Relaxed structures from a DFT study of Nb on Sb's site in Sb2Se3 (Pnma)

They can include metastable forms and reference structures, such as a clean host or a free molecule. Learned potentials proposed many of the starting structures, and made any amorphous part.

A periodic cell (NbSb23Se36), relaxed in r2SCAN+rVV10:
60
Lattice="0 0 -11.609 0 -11.9659 0 -12.0115 0 0" pbc="T T T"
Se -9.956 -9.78 -11.553
Sb -4.33 -0.743 -11.279
Sb -4.216 -8.788 -11.207
Sb -4.304 -4.762 -11.216
Se -10.484 -1.318 -10.959
Se -10.509 -5.271 -10.945
Se -6.708 -8.939 -10.31
Se -6.841 -0.667 -10.326
Se -6.702 -4.833 -10.16
Sb -11.48 -10.967 -9.737
Sb -11.714 -3.249 -9.696
Sb -11.678 -7.311 -9.556
Se -3.505 -10.818 -9.405
Se -3.537 -6.847 -9.412
Se -3.608 -2.736 -9.413
Se -9.452 -11.045 -7.986
Se -9.531 -7.151 -8.014
Se -9.563 -3.148 -8.018
Sb -5.659 -10.793 -7.77
Sb -5.704 -6.821 -7.817
Sb -5.734 -2.812 -7.765
Se -0.682 -1.089 -7.27
Se -0.66 -9.083 -7.189
Se -0.695 -5.123 -7.21
Se -4.441 -8.795 -6.513
Se -4.513 -4.798 -6.52
Se -4.497 -0.817 -6.423
Sb -10.273 -9.115 -6.179
Sb -10.304 -5.117 -6.218
Sb -10.319 -1.156 -6.248
Sb -1.741 -11.144 -5.333
Sb -1.747 -7.1 -5.337
Sb -1.745 -3.129 -5.339
Se -7.489 -10.802 -5.171
Se -7.503 -6.845 -5.174
Se -7.556 -2.809 -5.135
Se -11.375 -3.094 -4.269
Se -11.383 -11.093 -4.238
Se -11.411 -7.074 -4.214
Sb -6.24 -8.82 -3.858
Sb -6.368 -4.832 -3.808
Sb -6.373 -0.824 -3.763
Se -2.557 -9.101 -3.529
Se -2.543 -5.067 -3.506
Se -2.497 -1.097 -3.492
Se -8.363 -8.929 -2.264
Se -8.562 -4.842 -2.28
Sb -0.385 -9.062 -2.077
Se -8.512 -0.689 -2.092
Sb -0.371 -5.089 -1.946
Sb -0.319 -1.08 -1.928
Se -5.409 -10.746 -1.578
Se -5.346 -6.795 -1.526
Se -5.383 -2.829 -1.521
Se -1.512 -7.084 -0.587
Se -1.555 -3.061 -0.569
Se -1.467 -11.009 -0.539
Sb -7.751 -6.845 -0.509
Sb -7.815 -2.843 -0.472
Nb -7.657 -10.793 -0.381

A periodic cell (NbSb23Se36, atomic moments summing to 1.4 μB), relaxed in r2SCAN+rVV10 with forces of up to 0.34 eV/Å left:
60
Lattice="0 0 -11.609 0 -11.9659 0 -12.0115 0 0" pbc="T T T"
Sb -4.287 -0.825 -11.291
Sb -4.264 -8.887 -11.222
Sb -4.282 -4.864 -11.149
Se -10.349 -9.26 -11.03
Se -10.474 -5.104 -10.962
Se -10.488 -1.131 -10.95
Se -6.749 -0.74 -10.291
Se -6.717 -8.978 -10.246
Se -6.654 -4.89 -10.084
Sb -11.679 -11.108 -9.639
Sb -11.555 -7.146 -9.629
Sb -11.703 -3.134 -9.592
Se -3.493 -10.892 -9.404
Se -3.502 -6.957 -9.389
Se -3.554 -2.842 -9.385
Se -9.506 -3.079 -8.062
Se -9.518 -11.073 -8.038
Se -9.427 -7.109 -8.046
Sb -5.627 -10.873 -7.77
Sb -5.651 -6.888 -7.783
Sb -5.672 -2.898 -7.769
Se -0.616 -5.123 -7.367
Se -0.634 -9.049 -7.276
Se -0.65 -1.086 -7.285
Se -4.496 -4.879 -6.459
Se -4.455 -8.893 -6.438
Se -4.476 -0.886 -6.414
Sb -10.26 -5.103 -6.276
Sb -10.262 -9.106 -6.228
Sb -10.271 -1.119 -6.246
Sb -1.73 -11.027 -5.364
Sb -1.73 -7.06 -5.348
Sb -1.735 -3.051 -5.34
Se -7.555 -10.904 -5.16
Se -7.53 -6.935 -5.181
Se -7.583 -2.896 -5.136
Se -11.357 -11.057 -4.305
Se -11.362 -7.05 -4.309
Se -11.352 -3.1 -4.336
Sb -6.373 -8.924 -3.779
Sb -6.425 -4.916 -3.8
Sb -6.42 -0.906 -3.749
Se -2.477 -1.075 -3.555
Se -2.486 -9.036 -3.548
Se -2.513 -5.052 -3.541
Se -8.497 -8.996 -2.162
Se -8.575 -4.895 -2.243
Se -8.534 -0.734 -2.071
Sb -0.292 -9.017 -2.012
Sb -0.348 -5.035 -1.974
Sb -0.302 -1.053 -1.962
Se -5.403 -10.869 -1.524
Se -5.378 -6.883 -1.513
Se -5.392 -2.926 -1.503
Se -1.492 -11.009 -0.653
Se -1.482 -7.046 -0.609
Se -1.536 -3.024 -0.625
Sb -7.772 -6.897 -0.492
Nb -7.662 -10.795 -0.361
Sb -7.764 -2.829 -0.429

A periodic cell (NbSb23Se36, charge -2, atomic moments summing to 1.4 μB), relaxed in r2SCAN+rVV10:
60
Lattice="0 0 -11.609 0 -11.9659 0 -12.0115 0 0" pbc="T T T"
Sb -4.238 -8.762 -11.271
Sb -4.241 -0.76 -11.334
Sb -4.321 -4.744 -11.203
Se -10.448 -1.455 -10.987
Se -10.52 -5.42 -10.874
Se -6.733 -0.665 -10.382
Se -6.67 -8.92 -10.305
Se -6.685 -4.833 -10.12
Sb -11.717 -3.332 -9.764
Sb -11.616 -10.555 -9.712
Se -3.482 -10.823 -9.455
Sb -11.886 -7.42 -9.396
Se -3.505 -6.845 -9.431
Se -3.577 -2.766 -9.405
Se -9.551 -10.964 -7.977
Se -9.628 -7.195 -7.997
Se -9.576 -3.146 -8.012
Sb -5.622 -10.789 -7.844
Sb -5.662 -6.809 -7.829
Sb -5.696 -2.824 -7.786
Se -0.742 -1.079 -7.178
Se -0.736 -5.087 -7.113
Se -0.71 -9.055 -6.999
Se -4.409 -8.791 -6.532
Se -4.486 -4.805 -6.501
Se -4.47 -0.822 -6.457
Sb -10.341 -1.133 -6.286
Sb -10.339 -5.079 -6.191
Sb -10.262 -9.1 -6.101
Sb -1.774 -11.178 -5.179
Se -7.458 -10.831 -5.194
Sb -1.78 -7.068 -5.233
Se -7.483 -6.862 -5.248
Sb -1.744 -3.068 -5.233
Se -7.537 -2.822 -5.178
Se -11.372 -11.111 -4.173
Se -11.339 -3.095 -4.231
Se -11.412 -7.036 -4.14
Sb -6.251 -8.828 -3.878
Sb -6.424 -4.835 -3.799
Sb -6.323 -0.854 -3.793
Se -2.541 -9.07 -3.448
Se -2.527 -5.035 -3.39
Se -2.45 -1.126 -3.368
Se -8.375 -8.848 -2.328
Se -8.603 -4.849 -2.295
Se -8.463 -0.724 -2.182
Sb -0.289 -9.086 -2.075
Sb -0.314 -5.114 -1.893
Sb -0.151 -1.099 -1.732
Se -5.265 -10.82 -1.603
Se -5.364 -2.861 -1.568
Se -5.35 -6.781 -1.542
Se -1.458 -7.132 -0.554
Se -1.428 -11.001 -0.528
Nb -7.639 -10.741 -0.5
Sb -7.77 -6.846 -0.53
Se -1.522 -3.081 -0.524
Sb -7.804 -2.742 -0.456
Se -9.99 -9.925 -0.007

A periodic cell (NbSb23Se36, charge -1, atomic moments summing to 0.7 μB), relaxed in r2SCAN+rVV10 with forces of up to 0.18 eV/Å left:
60
Lattice="0 0 -11.609 0 -11.9659 0 -12.0115 0 0" pbc="T T T"
Sb -4.221 -8.755 -11.277
Sb -4.245 -0.739 -11.347
Sb -4.313 -4.722 -11.247
Se -10.474 -1.445 -10.99
Se -10.528 -5.436 -10.909
Se -6.769 -0.604 -10.397
Se -6.7 -8.908 -10.345
Se -6.702 -4.811 -10.164
Sb -11.609 -10.676 -9.761
Sb -11.71 -3.345 -9.769
Se -3.483 -10.794 -9.451
Sb -11.877 -7.432 -9.451
Se -3.529 -6.828 -9.441
Se -3.606 -2.739 -9.422
Se -9.546 -11.007 -7.99
Se -9.632 -7.225 -8.02
Se -9.581 -3.167 -8.024
Sb -5.625 -10.785 -7.828
Sb -5.682 -6.806 -7.844
Sb -5.726 -2.805 -7.802
Se -0.747 -1.114 -7.209
Se -0.745 -5.112 -7.148
Se -0.714 -9.085 -7.047
Se -4.433 -8.786 -6.526
Se -4.516 -4.785 -6.525
Se -4.48 -0.805 -6.457
Sb -10.353 -1.145 -6.294
Sb -10.343 -5.12 -6.232
Sb -10.279 -9.137 -6.131
Sb -1.781 -7.095 -5.276
Sb -1.752 -3.107 -5.261
Sb -1.769 -11.202 -5.235
Se -7.465 -10.793 -5.192
Se -7.509 -6.84 -5.206
Se -7.558 -2.79 -5.153
Se -11.385 -11.136 -4.192
Se -11.431 -7.063 -4.164
Se -11.362 -3.128 -4.237
Sb -6.23 -8.804 -3.877
Sb -6.408 -4.815 -3.811
Sb -6.329 -0.819 -3.803
Se -2.536 -9.102 -3.474
Se -2.549 -5.069 -3.422
Se -2.47 -1.136 -3.398
Se -8.365 -8.866 -2.304
Se -8.588 -4.797 -2.266
Se -8.479 -0.661 -2.159
Sb -0.316 -9.093 -2.082
Sb -0.345 -5.131 -1.925
Sb -0.21 -1.125 -1.806
Se -5.252 -10.782 -1.636
Se -5.353 -2.825 -1.563
Se -5.35 -6.753 -1.539
Se -1.49 -7.154 -0.565
Se -1.441 -11.019 -0.534
Nb -7.589 -10.686 -0.506
Sb -7.769 -6.766 -0.512
Se -1.528 -3.102 -0.536
Sb -7.798 -2.7 -0.458
Se -9.955 -9.941 -0.002

A periodic cell (NbSb23Se36, charge +1, atomic moments summing to 0.7 μB), relaxed in r2SCAN+rVV10 with forces of up to 0.19 eV/Å left:
60
Lattice="0 0 -11.609 0 -11.9659 0 -12.0115 0 0" pbc="T T T"
Sb -4.33 -0.687 -11.265
Se -10.078 -9.618 -11.24
Sb -4.278 -8.728 -11.21
Sb -4.312 -4.696 -11.194
Se -10.501 -1.304 -10.976
Se -10.502 -5.173 -10.937
Se -6.748 -8.86 -10.297
Se -6.841 -0.569 -10.341
Se -6.717 -4.76 -10.159
Sb -11.505 -11.183 -9.669
Sb -11.74 -3.212 -9.623
Se -3.514 -10.759 -9.399
Sb -11.571 -7.103 -9.441
Se -3.542 -6.779 -9.412
Se -3.634 -2.69 -9.39
Se -9.535 -3.183 -8.056
Se -9.454 -11.192 -7.991
Se -9.374 -7.25 -8.027
Sb -5.665 -10.728 -7.784
Sb -5.688 -6.761 -7.782
Sb -5.763 -2.763 -7.756
Se -0.549 -5.362 -7.505
Se -0.637 -9.173 -7.253
Se -0.668 -1.183 -7.296
Se -4.472 -8.741 -6.467
Se -4.528 -4.73 -6.492
Se -4.553 -0.758 -6.395
Sb -10.218 -5.23 -6.267
Sb -10.266 -9.247 -6.172
Sb -10.293 -1.262 -6.243
Sb -1.708 -11.163 -5.406
Sb -1.723 -7.225 -5.335
Sb -1.768 -3.135 -5.262
Se -7.541 -10.737 -5.182
Se -7.528 -6.788 -5.159
Se -7.587 -2.758 -5.125
Se -11.354 -3.266 -4.372
Se -11.361 -11.176 -4.286
Se -11.351 -7.15 -4.292
Sb -6.321 -8.784 -3.786
Sb -6.397 -4.785 -3.787
Sb -6.424 -0.754 -3.787
Se -2.483 -9.152 -3.559
Se -2.488 -1.197 -3.55
Se -2.534 -5.162 -3.518
Se -8.476 -8.841 -2.228
Se -8.575 -4.762 -2.249
Se -8.569 -0.614 -2.098
Sb -0.276 -9.141 -2.038
Sb -0.382 -5.163 -1.946
Sb -0.296 -1.163 -1.916
Se -5.391 -10.696 -1.549
Se -5.37 -6.738 -1.524
Se -5.392 -2.761 -1.534
Se -1.488 -11.127 -0.66
Se -1.473 -7.19 -0.595
Se -1.557 -3.121 -0.596
Nb -7.717 -10.687 -0.467
Sb -7.76 -6.751 -0.471
Sb -7.766 -2.75 -0.437

A periodic cell (NbSb23Se36, charge -4), relaxed in r2SCAN+rVV10:
60
Lattice="0 0 -11.609 0 -11.9659 0 -12.0115 0 0" pbc="T T T"
Se -1.35 -11.012 -11.543
Sb -4.296 -4.997 -11.199
Sb -4.336 -8.911 -11.087
Sb -4.242 -1.001 -11.144
Se -10.423 -5.152 -10.929
Se -10.539 -1.122 -10.885
Se -10.489 -9.036 -10.72
Se -6.686 -4.9 -10.103
Se -6.656 -0.942 -10.059
Se -6.723 -8.877 -10.017
Nb -11.701 -11.092 -9.724
Sb -11.869 -3.097 -9.697
Sb -11.946 -6.991 -9.455
Se -3.635 -10.922 -9.264
Se -3.58 -6.886 -9.266
Se -3.545 -2.932 -9.306
Se -9.437 -11.087 -8.249
Se -9.574 -3.167 -8.16
Se -9.607 -6.937 -8.074
Sb -5.93 -10.89 -7.983
Sb -5.808 -2.906 -7.864
Se -0.531 -9.328 -7.825
Se -0.592 -0.917 -7.788
Sb -5.872 -6.802 -7.745
Se -0.748 -4.956 -7.206
Se -4.557 -8.898 -6.585
Sb -10.336 -1.071 -6.471
Se -4.588 -0.871 -6.505
Sb -10.264 -9.187 -6.433
Se -4.548 -4.862 -6.442
Sb -10.219 -5.093 -6.222
Sb -1.876 -7.069 -5.277
Se -7.66 -6.792 -5.296
Se -7.608 -2.904 -5.254
Se -7.674 -10.865 -5.15
Sb -1.715 -3.255 -5.231
Sb -1.928 -10.988 -5.034
Se -11.375 -7.236 -4.602
Se -11.378 -11.027 -4.526
Se -11.39 -2.865 -4.268
Sb -6.111 -0.708 -4.212
Sb -5.395 -9.626 -4.137
Sb -6.383 -4.92 -4.12
Se -2.446 -5.183 -3.552
Se -2.527 -8.967 -3.42
Se -2.559 -0.832 -3.236
Se -8.602 -8.852 -2.284
Se -8.541 -4.892 -2.294
Se -8.497 -0.894 -2.29
Sb -0.314 -1 -1.736
Sb -11.3 -8.472 -1.611
Sb -11.743 -5.549 -1.579
Se -5.344 -6.924 -1.448
Se -5.341 -2.906 -1.439
Se -5.452 -10.874 -1.32
Se -1.5 -2.983 -0.624
Sb -7.942 -10.9 -0.541
Sb -7.774 -6.862 -0.52
Sb -7.786 -2.86 -0.548
Se -1.59 -6.958 -0.405

A periodic cell (NbSb23Se36, charge +2), relaxed in HSE06:
60
Lattice="0 0 -11.609 0 -11.9659 0 -12.0115 0 0" pbc="T T T"
Sb -4.251 -8.878 -11.282
Sb -4.272 -1.038 -11.286
Sb -4.242 -4.954 -11.127
Se -10.568 -5.002 -10.985
Se -10.919 -9.189 -10.751
Se -10.95 -0.853 -10.775
Se -6.515 -9.014 -10.091
Se -6.614 -4.974 -10.114
Se -6.536 -0.939 -10.082
Sb -11.778 -3.054 -9.563
Nb -0.303 -10.974 -9.548
Sb -11.75 -6.958 -9.528
Se -3.057 -10.959 -9.4
Se -3.447 -6.952 -9.401
Se -3.451 -2.983 -9.402
Se -9.847 -10.993 -8.325
Se -9.568 -6.965 -8.085
Se -9.59 -3.041 -8.095
Sb -5.564 -6.964 -7.816
Sb -5.57 -2.943 -7.817
Sb -5.314 -10.932 -7.655
Se -0.66 -9.132 -7.591
Se -0.671 -0.837 -7.585
Se -0.7 -5.01 -7.22
Sb -10.297 -9.101 -6.467
Sb -10.311 -0.939 -6.468
Se -4.486 -4.95 -6.434
Se -4.38 -1.036 -6.351
Se -4.39 -8.86 -6.332
Sb -10.322 -4.998 -6.22
Se -7.472 -10.991 -5.343
Sb -1.755 -3.026 -5.253
Sb -1.745 -10.961 -5.21
Se -7.588 -6.993 -5.183
Sb -1.74 -6.942 -5.237
Se -7.592 -3.024 -5.183
Se -11.344 -10.979 -4.376
Se -11.37 -2.94 -4.379
Se -11.36 -7.067 -4.339
Sb -6.416 -5.004 -3.902
Sb -6.461 -8.988 -3.839
Sb -6.472 -1.019 -3.829
Se -2.461 -9.033 -3.454
Se -2.466 -4.97 -3.542
Se -2.46 -0.931 -3.462
Se -8.551 -8.998 -2.199
Se -8.449 -4.985 -2.152
Se -8.559 -0.971 -2.197
Sb -0.27 -8.938 -1.918
Sb -0.227 -4.946 -1.931
Sb -0.275 -0.99 -1.911
Se -5.389 -10.964 -1.481
Se -5.355 -7.005 -1.466
Se -5.363 -2.951 -1.458
Se -1.504 -6.92 -0.714
Se -1.545 -2.997 -0.719
Se -1.451 -10.975 -0.474
Sb -7.722 -10.978 -0.393
Sb -7.705 -7.011 -0.399
Sb -7.717 -2.99 -0.391

A periodic cell (NbSb23Se36, charge +1, net moment 1 μB), relaxed in HSE06:
60
Lattice="0 0 -11.609 0 -11.9659 0 -12.0115 0 0" pbc="T T T"
Sb -4.271 -8.904 -11.218
Sb -4.299 -4.942 -11.16
Sb -4.269 -0.967 -11.201
Se -10.545 -5.019 -11.042
Se -10.773 -0.934 -10.854
Se -10.744 -9.119 -10.845
Se -6.577 -8.982 -10.096
Se -6.646 -4.964 -10.115
Se -6.587 -0.959 -10.094
Sb -11.706 -6.998 -9.588
Sb -11.739 -3.041 -9.631
Nb -0.087 -10.972 -9.466
Se -3.316 -10.947 -9.4
Se -3.473 -6.945 -9.4
Se -3.48 -2.973 -9.396
Se -9.715 -10.993 -8.308
Se -9.559 -6.961 -8.087
Se -9.586 -3.055 -8.108
Sb -5.587 -6.95 -7.807
Sb -5.593 -2.939 -7.804
Sb -5.462 -10.926 -7.714
Se -0.661 -9.128 -7.638
Se -0.669 -0.861 -7.632
Se -0.728 -5.007 -7.2
Sb -10.319 -9.111 -6.465
Sb -10.327 -0.948 -6.485
Se -4.443 -8.889 -6.371
Se -4.497 -4.944 -6.425
Se -4.446 -0.991 -6.373
Sb -10.344 -5.01 -6.234
Se -7.549 -10.983 -5.258
Sb -1.746 -6.947 -5.252
Sb -1.776 -10.971 -5.155
Se -7.596 -6.995 -5.175
Se -7.6 -3.007 -5.176
Sb -1.753 -3.026 -5.243
Se -11.335 -10.988 -4.433
Se -11.356 -7.082 -4.382
Se -11.361 -2.926 -4.387
Sb -6.444 -4.995 -3.854
Sb -6.471 -8.989 -3.83
Sb -6.474 -1.011 -3.819
Se -2.463 -4.981 -3.55
Se -2.445 -9.049 -3.429
Se -2.443 -0.923 -3.43
Se -8.565 -8.981 -2.195
Se -8.516 -4.984 -2.181
Se -8.573 -0.967 -2.195
Sb -0.207 -4.971 -1.934
Sb -0.233 -8.96 -1.827
Sb -0.226 -0.998 -1.806
Se -5.408 -10.955 -1.466
Se -5.391 -6.982 -1.472
Se -5.403 -2.955 -1.473
Se -1.52 -6.933 -0.723
Se -1.543 -3.019 -0.73
Sb -7.747 -10.967 -0.396
Sb -7.738 -6.992 -0.409
Sb -7.752 -2.983 -0.413
Se -1.369 -10.966 -0.338

A periodic cell (NbSb23Se36, net moment 2 μB), relaxed in HSE06:
60
Lattice="0 0 -11.609 0 -11.9659 0 -12.0115 0 0" pbc="T T T"
Sb -4.251 -8.931 -11.211
Sb -4.281 -4.955 -11.165
Sb -4.264 -0.987 -11.206
Se -10.499 -5.018 -11.067
Se -10.68 -9.05 -10.878
Se -10.737 -0.976 -10.881
Se -6.572 -8.989 -10.108
Se -6.627 -4.983 -10.112
Se -6.585 -0.973 -10.099
Sb -11.71 -3.041 -9.658
Sb -11.68 -6.993 -9.649
Nb -0.043 -10.973 -9.52
Se -3.356 -10.956 -9.414
Se -3.464 -6.96 -9.399
Se -3.467 -2.984 -9.395
Se -9.674 -10.988 -8.301
Se -9.556 -6.942 -8.086
Se -9.572 -3.071 -8.108
Sb -5.572 -6.959 -7.8
Sb -5.578 -2.947 -7.797
Sb -5.478 -10.936 -7.739
Se -0.652 -0.877 -7.557
Se -0.636 -9.105 -7.538
Se -0.704 -4.995 -7.162
Sb -10.287 -9.097 -6.467
Sb -10.304 -0.945 -6.491
Se -4.428 -8.915 -6.39
Se -4.469 -4.951 -6.434
Se -4.43 -0.986 -6.394
Sb -10.32 -5.012 -6.212
Sb -1.705 -6.939 -5.295
Sb -1.717 -2.987 -5.257
Se -7.531 -10.997 -5.214
Sb -1.726 -10.951 -5.22
Se -7.561 -7.008 -5.166
Se -7.564 -3.02 -5.171
Se -11.31 -10.985 -4.414
Se -11.334 -7.068 -4.368
Se -11.337 -2.923 -4.363
Sb -6.437 -9 -3.812
Sb -6.416 -5.01 -3.836
Sb -6.446 -1.023 -3.809
Se -2.447 -4.973 -3.575
Se -2.424 -9.032 -3.457
Se -2.429 -0.922 -3.452
Se -8.539 -8.994 -2.196
Se -8.495 -4.99 -2.186
Se -8.548 -0.986 -2.193
Sb -0.229 -4.961 -1.959
Sb -0.236 -8.942 -1.855
Sb -0.233 -0.996 -1.838
Se -5.398 -10.967 -1.461
Se -5.385 -6.984 -1.475
Se -5.394 -2.977 -1.467
Se -1.521 -6.919 -0.719
Se -1.542 -3.017 -0.725
Sb -7.741 -10.979 -0.386
Se -1.342 -10.956 -0.376
Sb -7.732 -7.007 -0.405
Sb -7.747 -2.996 -0.406

A periodic cell (NbSb23Se36, charge -1, net moment 3 μB), relaxed in HSE06:
60
Lattice="0 0 -11.609 0 -11.9659 0 -12.0115 0 0" pbc="T T T"
Sb -4.308 -4.949 -11.154
Sb -4.298 -0.949 -11.15
Sb -4.3 -8.953 -11.147
Se -10.501 -5 -11.085
Se -10.559 -8.94 -10.957
Se -10.589 -1.015 -10.976
Se -6.654 -8.953 -10.093
Se -6.653 -4.97 -10.097
Se -6.649 -0.988 -10.097
Sb -11.664 -2.98 -9.658
Nb -11.701 -10.963 -9.62
Sb -11.654 -6.986 -9.631
Se -3.492 -6.955 -9.371
Se -3.491 -2.969 -9.373
Se -3.544 -10.94 -9.344
Se -9.477 -10.974 -8.169
Se -9.533 -6.905 -8.073
Se -9.546 -3.071 -8.1
Sb -5.682 -10.923 -7.763
Sb -5.609 -6.938 -7.782
Sb -5.608 -2.942 -7.78
Se -0.526 -9.125 -7.614
Se -0.54 -0.84 -7.63
Se -0.699 -4.968 -7.156
Sb -10.247 -9.073 -6.419
Se -4.506 -8.937 -6.421
Se -4.479 -4.937 -6.421
Sb -10.255 -0.935 -6.447
Se -4.504 -0.939 -6.421
Sb -10.316 -5.003 -6.186
Sb -1.705 -6.936 -5.314
Sb -1.703 -2.998 -5.275
Sb -1.722 -10.944 -5.231
Se -7.561 -10.99 -5.118
Se -7.563 -6.998 -5.142
Se -7.556 -3.007 -5.147
Se -11.301 -10.972 -4.433
Se -11.343 -7.047 -4.376
Se -11.353 -2.918 -4.329
Sb -6.414 -8.986 -3.797
Sb -6.407 -5.003 -3.799
Sb -6.41 -1.022 -3.798
Se -2.452 -4.978 -3.595
Se -2.432 -9.033 -3.477
Se -2.448 -0.883 -3.464
Se -8.533 -8.973 -2.197
Se -8.526 -4.981 -2.214
Se -8.533 -0.992 -2.196
Sb -0.228 -4.965 -1.922
Sb -0.267 -8.959 -1.786
Sb -0.26 -0.958 -1.833
Se -5.402 -6.969 -1.461
Se -5.401 -2.975 -1.458
Se -5.412 -10.954 -1.435
Se -1.554 -6.919 -0.696
Se -1.548 -2.993 -0.731
Sb -7.78 -10.977 -0.404
Sb -7.766 -6.989 -0.406
Sb -7.767 -2.997 -0.406
Se -1.356 -10.938 -0.269

A periodic cell (NbSb23Se36, charge -2, net moment 2 μB), relaxed in HSE06:
60
Lattice="0 0 -11.609 0 -11.9659 0 -12.0115 0 0" pbc="T T T"
Sb -4.277 -8.942 -11.172
Sb -4.301 -4.919 -11.226
Sb -4.17 -0.968 -11.192
Se -10.392 -5.095 -10.969
Se -10.525 -1.089 -10.952
Se -10.479 -8.97 -10.816
Se -6.642 -4.941 -10.152
Se -6.593 -0.942 -10.17
Se -6.645 -8.927 -10.147
Sb -11.787 -2.998 -9.731
Nb -11.747 -11.072 -9.594
Sb -11.698 -7.071 -9.427
Se -3.536 -6.944 -9.385
Se -3.549 -2.936 -9.378
Se -3.572 -10.913 -9.338
Se -9.462 -11.023 -8.274
Se -9.564 -3.133 -8.157
Se -9.52 -6.919 -8.039
Sb -5.753 -10.918 -7.854
Sb -5.699 -6.895 -7.859
Sb -5.711 -2.885 -7.841
Se -0.595 -0.886 -7.753
Se -0.538 -9.213 -7.746
Se -0.746 -4.962 -7.24
Se -4.623 -8.905 -6.473
Se -4.569 -4.889 -6.497
Sb -10.325 -1.038 -6.544
Se -4.577 -0.907 -6.465
Sb -10.306 -9.157 -6.399
Sb -10.373 -4.972 -6.226
Sb -1.754 -3.224 -5.283
Sb -1.89 -7.105 -5.237
Se -7.592 -6.97 -5.172
Se -7.589 -2.981 -5.173
Se -7.608 -10.971 -5.135
Sb -1.866 -10.982 -5.079
Se -11.354 -11.024 -4.565
Se -11.406 -7.17 -4.603
Se -11.375 -2.904 -4.468
Sb -6.354 -8.973 -3.923
Sb -6.379 -4.979 -3.893
Sb -6.406 -0.993 -3.839
Se -2.429 -5.134 -3.595
Se -2.505 -9.008 -3.473
Se -2.516 -0.896 -3.369
Se -8.495 -8.928 -2.246
Se -8.488 -4.928 -2.248
Se -8.528 -0.963 -2.229
Sb -11.677 -8.448 -1.553
Sb -11.728 -5.531 -1.579
Sb -0.361 -0.968 -1.611
Se -5.391 -10.921 -1.51
Se -5.373 -6.923 -1.501
Se -5.369 -2.936 -1.484
Sb -7.732 -10.932 -0.453
Se -1.59 -7.005 -0.496
Sb -7.757 -6.923 -0.488
Se -1.557 -2.943 -0.546
Sb -7.743 -2.903 -0.428
Se -1.291 -11.006 -0.097

A periodic cell (NbSb23Se36, charge -3, net moment 1 μB), relaxed in HSE06:
60
Lattice="0 0 -11.609 0 -11.9659 0 -12.0115 0 0" pbc="T T T"
Se -10.34 -5.131 -11.242
Sb -4.269 -0.949 -11.165
Se -10.415 -8.993 -11.09
Sb -4.276 -8.955 -11.134
Sb -4.23 -4.952 -11.124
Se -10.282 -1.203 -11.104
Nb -11.175 -11.246 -10.063
Se -6.667 -8.977 -10.109
Se -6.615 -5.005 -10.14
Se -6.636 -1.023 -10.126
Sb -0.018 -6.576 -9.921
Sb -11.912 -3.503 -9.915
Se -3.609 -10.936 -9.336
Se -3.535 -6.979 -9.329
Se -3.517 -2.995 -9.344
Se -0.604 -0.481 -8.37
Se -9.474 -10.657 -8.204
Se -9.667 -3.211 -8.131
Se -9.686 -6.902 -7.967
Sb -5.745 -10.95 -7.772
Sb -5.686 -6.937 -7.758
Sb -5.652 -2.963 -7.737
Se -0.817 -8.85 -7.081
Se -0.721 -4.806 -6.892
Sb -10.834 -1.191 -6.617
Se -4.534 -8.959 -6.463
Se -4.467 -0.953 -6.471
Sb -10.397 -9.032 -6.367
Se -4.462 -4.968 -6.446
Sb -10.206 -5.022 -6.281
Sb -1.163 -2.622 -5.505
Se -7.531 -11.031 -5.126
Sb -1.879 -10.799 -5.081
Se -7.479 -7.026 -5.114
Sb -1.834 -6.934 -5.081
Se -7.465 -3.032 -5.143
Se -11.446 -11.145 -4.443
Se -11.471 -6.941 -4.073
Sb -6.316 -9.043 -3.804
Sb -6.291 -5.031 -3.801
Sb -6.309 -1.025 -3.824
Se -11.337 -2.983 -3.722
Se -2.653 -4.904 -3.452
Se -2.568 -8.958 -3.367
Se -2.608 -0.77 -3.242
Se -8.441 -5.001 -2.259
Se -8.464 -9.006 -2.245
Sb -0.441 -4.962 -2.195
Se -8.435 -1.015 -2.241
Sb -0.403 -0.984 -1.959
Se -5.35 -10.976 -1.454
Sb -0.111 -9.072 -1.544
Se -5.326 -6.981 -1.502
Se -5.297 -3.003 -1.474
Se -1.565 -2.936 -0.571
Se -1.562 -7.129 -0.517
Sb -7.691 -7.022 -0.456
Sb -7.671 -3.007 -0.465
Sb -7.761 -10.98 -0.425
Se -1.239 -10.941 -0.009

A periodic cell (NbSb23Se36, charge -4, net moment 2 μB), relaxed in HSE06:
60
Lattice="0 0 -11.609 0 -11.9659 0 -12.0115 0 0" pbc="T T T"
Sb -4.256 -4.737 -11.177
Sb -3.921 -0.785 -11.187
Se -10.738 -9.121 -10.877
Sb -3.995 -8.945 -10.908
Se -10.423 -5.071 -10.943
Se -10.753 -0.966 -10.911
Se -6.459 -0.87 -10.154
Se -6.439 -8.934 -10.101
Se -6.587 -4.993 -10.142
Sb -11.845 -3.031 -9.721
Nb -0.275 -11.046 -9.643
Sb -11.846 -7.157 -9.391
Se -3.105 -10.944 -9.298
Se -3.535 -2.9 -9.324
Se -3.441 -6.942 -9.221
Se -9.814 -11.074 -8.45
Se -9.517 -7.032 -8.214
Se -9.635 -3.08 -8.21
Sb -5.678 -6.949 -7.763
Sb -5.731 -2.934 -7.75
Se -0.583 -9.143 -7.692
Se -0.742 -0.965 -7.695
Sb -6.863 -10.278 -7.371
Se -0.744 -5.042 -7.382
Sb -10.03 -9.149 -6.628
Se -4.747 -9.008 -6.473
Se -4.559 -4.897 -6.458
Sb -10.442 -1.017 -6.508
Se -4.611 -1.082 -6.361
Sb -10.452 -4.991 -6.251
Sb -1.891 -7.029 -5.304
Sb -1.899 -3.104 -5.28
Sb -1.832 -10.988 -5.188
Se -7.667 -3.027 -5.184
Se -7.528 -6.967 -5.124
Se -7.648 -11.078 -4.947
Se -11.418 -7.119 -4.656
Se -11.372 -11.025 -4.57
Se -11.413 -2.983 -4.58
Sb -6.156 -1.155 -4.138
Sb -6.398 -4.978 -3.804
Sb -6.306 -8.858 -3.663
Se -2.528 -9.014 -3.58
Se -2.448 -5.063 -3.61
Se -2.452 -1.028 -3.507
Se -8.486 -8.948 -2.194
Se -8.461 -4.893 -2.153
Se -8.388 -0.972 -2.133
Sb -0.223 -1.098 -1.673
Sb -11.722 -8.446 -1.636
Se -5.389 -6.955 -1.634
Sb -11.657 -5.537 -1.59
Se -5.233 -10.901 -1.475
Se -5.295 -2.967 -1.375
Se -1.639 -6.972 -0.687
Se -1.592 -2.98 -0.604
Se -1.422 -11.097 -0.507
Sb -7.701 -6.893 -0.472
Sb -7.565 -11.018 -0.393
Sb -7.635 -2.736 -0.266
